First-principles data

crystal	space group	system	expt.	method	remark	result
pharmacolite (CaHAsO₄·2H₂O)	-	-	-	r2SCAN+rVV10	-	Ca root mean square displacement (1D RMSD) at 298 K 0.099 Å; H root mean square displacement (1D RMSD) at 298 K 0.175 Å; As root mean square displacement (1D RMSD) at 298 K 0.091 Å; O root mean square displacement (1D RMSD) at 298 K 0.128 Å
Ga2Te5	I4/m	at 600 K	-	r2SCAN+rVV10	-	phonon frequency below which 50% of the heat is carried 30 cm-1; phonon frequency below which 90% of the heat is carried 74 cm-1
Sr₂InF₇	P2₁/c	-	-	DFT (r2SCAN)	without LO-TO splitting	maximum zone-center phonon frequency (no LO-TO splitting) 473 cm-1
BaMnO(BO₃)	Pnma	-	-	r2SCAN+U and HSE06	-	wavenumber ν̃ of the most intense IR line 1235 cm-1; absolute infrared intensity of the most intense band 1558 km/mol; total IR intensity 6109 km/mol; highest longitudinal-optic (LO) polar mode frequency 1335 cm-1
double perovskite LiLa₂SbO₆	-	-	-	DFT (r2SCAN)	-	centroid of the Li-projected phonon DOS 309 cm-1; centroid of the La-projected phonon DOS 129 cm-1; centroid of the Sb-projected phonon DOS 246 cm-1; centroid of the O-projected phonon DOS 401 cm-1
LiUN₂	I4₁/amd	-	volume 13.31 Å³/atom (diffraction)	DFT (r2SCAN)	-	mean atomic volume 13.3 A^3/atom
Zr₂Ni₂GaBi	I4̄2d	-	-	DFT (r2SCAN)	-	mean onsite force constant of the zirconium atoms 175 N/m; mean onsite force constant of the nickel atoms 140 N/m; mean onsite force constant of the gallium atoms 116 N/m; mean onsite force constant of the bismuth atoms 189 N/m
AgCuGa₂O₄	P6̄m2	-	-	DFT (r2SCAN)	-	Ag root mean square displacement (1D RMSD) at 0 K 0.039 Å; Cu root mean square displacement (1D RMSD) at 0 K 0.047 Å; Ga root mean square displacement (1D RMSD) at 0 K 0.036 Å; O root mean square displacement (1D RMSD) at 0 K 0.050 Å
Co₂PdRhO₆	R3	-	-	r2SCAN+U and HSE06	signs depend on the cell's orientation	d11 -1.7 pC/N; d14 -1.3 pC/N; d15 -2.2 pC/N; d22 -0.3 pC/N; d31 -1.0 pC/N; d33 1.5 pC/N
Li₄MoO₅	P1̄	-	-	DFT (r2SCAN)	-	εs 20.5
Ni₂P₅O₁₅	P2/c	at a temperature of 600 K	-	r2SCAN+U	-	third- to second-order force ratio F3/F2 in percent at classical thermal displacements 21; percent 4-phonon contribution to τ⁻¹ of heat-carrying phonons 30; percentage of lattice thermal conductivity from wave-like tunnelling 57
YPSe₂S₂	P1̄	at a temperature of 600 K	-	r2SCAN+rVV10	-	lattice thermal conductivity (kL) 1.0 W/(m K); κ_lat without phonon-isotope scattering 1.0 W/(m K); polycrystalline lattice thermal conductivity (100 nm grain size) 0.85 W/(m K); phononic thermal diffusivity 0.67 mm²/s; isochoric volumetric heat capacity 1.55 MJ/(m³ K); heat-capacity-weighted mean anharmonic linewidth relative to frequency (%) 4.3
Ba₃P₂Se₈	P3̄m1	-	-	hybrid DFT (HSE06)	-	electronic dielectric constant 5.67; refractive index n 2.38; birefringence magnitude 0.014; normal-incidence reflectance below the band gap 0.167; αel 54.7 Å³ per formula unit
TlBe₂F₅	C2/c	hole carriers	-	HSE06 + SOC	-	Seebeck coefficient α for a doping density of 1e+18/cm³ at 900 K 843 μV K⁻¹; Seebeck coefficient α for a doping density of 1e+19/cm³ at 900 K 644 μV K⁻¹; Seebeck coefficient α for a doping density of 1e+20/cm³ at 900 K 446 μV K⁻¹; Seebeck coefficient α for a doping density of 1e+21/cm³ at 900 K 245 μV K⁻¹
Mg₃Sn₂O₇	Cmc2₁	-	-	DFT (r2SCAN)	-	mean atomic volume 11.0 A^3/atom
Sr₆InCr(BO₃)₆	R3̄	at a temperature of 300 K	-	r2SCAN+U	-	grain-interior phonon thermal conductivity parallel to a at 100 nm grain size 2.0 W/(m K); phonon thermal conductivity in the b direction inside one 100 nm grain 2.0 W/(m K); single-grain lattice thermal conductivity κl (c axis, 100 nm grain) 2.3 W/(m K)